First-principles data

MgO / PET-OMAD-S (machine-learned potential) / Voigt–Reuss–Hill shear modulus 126.8 GPa / E_VRH 302.2 GPa / C11 295.9 GPa / C12 97.24 GPa / C44 149.3 GPa / highest Γ-point phonon frequency of the simulation cell 540.7 cm⁻¹; vs measured: shear modulus = 129.4 GPa (periclase, 298 K, Voigt-Reuss-Hill average), Young's modulus = 294.7 GPa (ceramic, 298 K, density 3.506 g/cm3), C11 = 294 GPa (cubic), C12 = 95.08 GPa (NaCl type, single crystal, 298 K, adiabatic), C44 = 156.13 GPa (single crystal, 298 K)
InAs / PBEsol / Voigt–Reuss–Hill shear modulus 26.35 GPa / E_VRH 68.30 GPa / C11 78.46 GPa / C12 44.47 GPa / C44 35.36 GPa / Poisson's ratio (Hill) 0.296; vs measured: shear modulus = 28 GPa, Young's modulus = 76 GPa (polycrystal), C11 = 83.29 GPa, C12 = 45.4 GPa (single crystal, 293 K, ultrasonic), C44 = 39.5 GPa (zincblende), Poisson's ratio = 0.282 (isotropic average of measured elastic constants)
matlockite-type PbFBr / PBEsol / Voigt–Reuss–Hill shear modulus 19.01 GPa / E_VRH 50.37 GPa / C11 80.53 GPa / C12 43.88 GPa / C13 39.45 GPa
TiMo2Pt (P4_2/mmc, No. 131) / EAM (force field) / Voigt–Reuss–Hill shear modulus 78.58 GPa / E_VRH 209.6 GPa / C11 348.4 GPa / C12 124.1 GPa / C13 137.1 GPa / C33 405.7 GPa
Li3Sb (Fm-3m, No. 225) / PBEsol / Voigt–Reuss–Hill shear modulus 27.93 GPa / E_VRH 65.80 GPa / C11 49.06 GPa / C12 26.57 GPa / C44 50.48 GPa
cubic diamond (C) / PBE / Voigt–Reuss–Hill shear modulus 520.0 GPa / E_VRH 1114 GPa / C11 1051 GPa / C12 124.0 GPa / C44 561.3 GPa; vs measured: shear modulus = 532.23 GPa (cubic, 298 K, quasi-isotropic), Young's modulus = 1140 GPa (diamond), C11 = 1040 GPa (diamond, single crystal, 298 K), C12 = 125 GPa (diamond, 300 K), C44 = 576 GPa (diamond, single crystal, 298 K, adiabatic)
Pt3Ga (I4/mcm, No. 140) / PET-OMAD-S (machine-learned potential) / Voigt–Reuss–Hill shear modulus 64.28 GPa / E_VRH 175.8 GPa / C11 325.8 GPa / C12 144.9 GPa / C13 188.9 GPa / C33 297.8 GPa
InP / PBEsol / Voigt–Reuss–Hill shear modulus 32.49 GPa / E_VRH 83.91 GPa / C11 95.19 GPa / C12 52.89 GPa / C44 43.33 GPa / Poisson's ratio (Hill) 0.291; vs measured: shear modulus = 33 GPa, Young's modulus = 89 GPa, C11 = 102.2 GPa (zinc blende, 300 K), C12 = 57.3 GPa (zinc blende, 300 K), C44 = 46 GPa (cubic ZnS structure), Poisson's ratio = 0.292 (isotropic average of measured elastic constants)
NiAs-type PtSn, pressurized to 2 GPa / PET-OMAD-S (machine-learned potential) / Voigt–Reuss–Hill shear modulus 47.23 GPa / E_VRH 127.8 GPa / C11 183.6 GPa / C12 130.6 GPa / C13 98.35 GPa / C33 292.3 GPa
NaScS2 (R-3m) / PET-OMAD-S (machine-learned potential) / Voigt–Reuss–Hill shear modulus 35.07 GPa / E_VRH 86.27 GPa / highest Γ-point phonon frequency of the simulation cell 338.1 cm⁻¹ / Poisson's ratio (Hill) 0.230 / polycrystalline longitudinal elastic wave velocity v_l 5.989 km s⁻¹ / aggregate shear-wave velocity V_S 3.546 km s⁻¹
antifluorite Li2S (Fm-3m), +1.5% shear strain between [110] and [001] / PBEsol / Voigt–Reuss–Hill shear modulus 33.61 GPa / E_VRH 79.62 GPa / E_strain 0.362 meV atom⁻¹ / shear stress σ_s 0.512 GPa / Poisson's ratio (Hill) 0.185
rock-salt KBr (Fm-3m, No. 225) / PBE / Voigt–Reuss–Hill shear modulus 7.50 GPa / E_VRH 18.99 GPa / C11 30.44 GPa / C12 5.07 GPa / C44 5.20 GPa; vs measured: shear modulus = 7.9 GPa, Young's modulus = 27 GPa, C11 = 34.5 GPa (293 K), C12 = 5.8 GPa (NaCl type, single crystal, 298 K, adiabatic), C44 = 5.15 GPa (rocksalt)
NaCl-type RbBr / PET-OMAD-S (machine-learned potential) / Voigt–Reuss–Hill shear modulus 6.79 GPa / E_VRH 17.24 GPa / C11 31.12 GPa / C12 3.10 GPa / C44 3.99 GPa / Poisson's ratio (Hill) 0.269; vs measured: shear modulus = 6.5 GPa (298 K, Hill average of single-crystal elastic constants, ultrasonic), Young's modulus = 17 GPa (polycrystal, 298 K), C11 = 31.52 GPa (cubic, single crystal, 300 K), C12 = 4.93 GPa (fcc, single crystal, 300 K, adiabatic, ultrasonic), C44 = 3.9 GPa (rock-salt, single crystal, 300 K), Poisson's ratio = 0.298 (isotropic average of measured elastic constants)
In2AlNAs2 (I-4m2) / PET-OMAD-S (machine-learned potential) / Voigt–Reuss–Hill shear modulus 36.20 GPa / E_VRH 93.93 GPa / C11 140.3 GPa / C12 35.59 GPa / C13 59.56 GPa / C33 106.3 GPa
BN (P-6m2) / rev-vdW-DF2 / Voigt–Reuss–Hill shear modulus 95.07 GPa / E_VRH 232.0 GPa / C11 881.7 GPa / C12 199.5 GPa / C13 -0.47 GPa; vs measured: BN (h-BN, P63/mmc): Young's modulus = 84 GPa (ceramic, 298 K); BN (zincblende, F-43m): shear modulus = 399 GPa (single crystal, Brillouin scattering)
GaAs, pressurized to 8 GPa / PET-OMAD-S (machine-learned potential) / Voigt–Reuss–Hill shear modulus 39.01 GPa / E_VRH 103.7 GPa / C11 133.6 GPa / C12 85.41 GPa / C44 53.86 GPa / Poisson's ratio (Hill) 0.330; vs measured: GaAs (F-43m) at ambient pressure: shear modulus = 47 GPa (polycrystal, 298 K); GaAs (cubic, F-43m) at ambient pressure: C12 = 53.8 GPa (single crystal); GaAs (sphalerite, F-43m) at ambient pressure: Poisson's ratio = 0.29; GaAs (zinc blende, F-43m) at ambient pressure: C44 = 59.5 GPa (single crystal, 300 K); GaAs (zincblende, F-43m) at ambient pressure: Young's modulus = 120.4 GPa (isotropic polycrystal average); GaAs (β-ZnS type, F-43m) at ambient pressure: C11 = 118.77 GPa (single crystal, 298 K)
NaCl-type BaSe / PBEsol / Voigt–Reuss–Hill shear modulus 23.15 GPa / E_VRH 58.29 GPa / C11 94.54 GPa / C12 13.14 GPa / C44 15.57 GPa
rock-salt NaCl (Fm-3m) / PBEsol / Voigt–Reuss–Hill shear modulus 15.57 GPa / E_VRH 39.07 GPa / C11 56.67 GPa / C12 11.51 GPa / C44 12.09 GPa / Poisson's ratio (Hill) 0.255; vs measured: shear modulus = 15 GPa (cubic, polycrystal, 293 K), Young's modulus = 40 GPa (polycrystal, hot forged), C11 = 49.6 GPa (single crystal, 300 K, adiabatic, ultrasonic), C12 = 12.9 GPa (cubic, 298 K), C44 = 12.6 GPa (single crystal, 298 K, adiabatic), Poisson's ratio = 0.25 (rock salt)
Sc4CuAu3 (Im-3m, No. 229) / PET-MAD-S 1.6 (machine-learned potential) / Voigt–Reuss–Hill shear modulus 40.18 GPa / E_VRH 106.2 GPa / highest Γ-point phonon frequency of the simulation cell 233.1 cm⁻¹ / Poisson's ratio (Hill) 0.321 / polycrystalline longitudinal elastic wave velocity v_l 4.088 km s⁻¹ / aggregate shear-wave velocity V_S 2.098 km s⁻¹
rock-salt ScN / PBEsol / Voigt–Reuss–Hill shear modulus 165.3 GPa / E_VRH 393.9 GPa / C11 426.0 GPa / C12 106.3 GPa / C44 169.0 GPa / highest Γ-point phonon frequency of the simulation cell 534.6 cm⁻¹
PdS (P4_2/mmc, No. 131) / PET-OMAD-S (machine-learned potential) / Voigt–Reuss–Hill shear modulus 17.90 GPa / E_VRH 50.81 GPa / C11 137.1 GPa / C12 53.98 GPa / C13 112.7 GPa / C33 228.0 GPa
MgLu (R-3m) / PET-OMAD-S (machine-learned potential) / Voigt–Reuss–Hill shear modulus 23.55 GPa / E_VRH 60.60 GPa / C11 96.52 GPa / C12 29.14 GPa / C13 16.26 GPa / C33 109.3 GPa
CsAu (Pm-3m, No. 221) / PBEsol / Voigt–Reuss–Hill shear modulus 8.22 GPa / E_VRH 20.89 GPa / C11 22.29 GPa / C12 11.61 GPa / C44 10.98 GPa
RuRhNiAl3 (P4mm, No. 99) / PET-OMAD-S (machine-learned potential) / Voigt–Reuss–Hill shear modulus 100.7 GPa / E_VRH 255.2 GPa / C11 284.4 GPa / C12 140.5 GPa / C13 117.2 GPa / C33 322.7 GPa
NiCuAl3 (P3m1, No. 156) / SevenNet-0 (machine-learned potential) / Voigt–Reuss–Hill shear modulus 34.40 GPa / E_VRH 94.63 GPa / C11 171.5 GPa / C12 108.3 GPa / C13 92.00 GPa / C33 215.4 GPa
delafossite CuAlO2 (R-3m, No. 166) / LDA / Voigt–Reuss–Hill shear modulus 86.93 GPa / E_VRH 227.6 GPa / C11 321.2 GPa / C12 85.16 GPa / C13 108.2 GPa
ordered Sn0.5Ge0.5Se2 (I-4, No. 82) / PET-OMAD-S (machine-learned potential) / Voigt–Reuss–Hill shear modulus 9.12 GPa / E_VRH 22.30 GPa / C11 24.36 GPa / C12 0.31 GPa / C13 16.87 GPa / C33 31.58 GPa
monoclinic LaNbO4, pressurized to 4 GPa / PET-OMAD-S (machine-learned potential) / Voigt–Reuss–Hill shear modulus 38.11 GPa / E_VRH 103.0 GPa / Poisson's ratio (Hill) 0.351 / polycrystalline longitudinal elastic wave velocity v_l 5.232 km s⁻¹ / aggregate shear-wave velocity V_S 2.503 km s⁻¹ / elastic Debye temperature θ_D 352.3 K
wurtzite GaN (P63mc) / PBEsol / Voigt–Reuss–Hill shear modulus 106.9 GPa / E_VRH 270.1 GPa / C11 345.2 GPa / C12 129.7 GPa / C13 94.11 GPa; vs measured: shear modulus = 118 GPa, Young's modulus = 308 GPa (single crystal), C11 = 377 GPa (wurtzite, single crystal, 300 K, ultrasound resonance), C12 = 145 GPa (single crystal, 300 K), C13 = 106 GPa (single crystal, 300 K)
Sr2H2BrCl (P4mm) / PBEsol / Voigt–Reuss–Hill shear modulus 22.75 GPa / E_VRH 57.27 GPa / highest Γ-point phonon frequency of the simulation cell 957.9 cm⁻¹ / SrHCl–SrHBr mixing energy (P4/nmm endmembers as reference) 6.262 meV atom⁻¹ / Poisson's ratio (Hill) 0.259 / polycrystalline longitudinal elastic wave velocity v_l 4.150 km s⁻¹
MgZnTe2 (R3m) / PET-OMAD-S (machine-learned potential) / Voigt–Reuss–Hill shear modulus 15.53 GPa / E_VRH 41.31 GPa / C11 64.34 GPa / C12 29.09 GPa / C13 26.39 GPa / C33 72.18 GPa
ordered Mg0.5Zn0.5Se (P3m1, No. 156) / PET-OMAD-S (machine-learned potential) / Voigt–Reuss–Hill shear modulus 17.71 GPa / E_VRH 47.81 GPa / C11 78.49 GPa / C12 43.62 GPa / C13 35.54 GPa / C33 92.76 GPa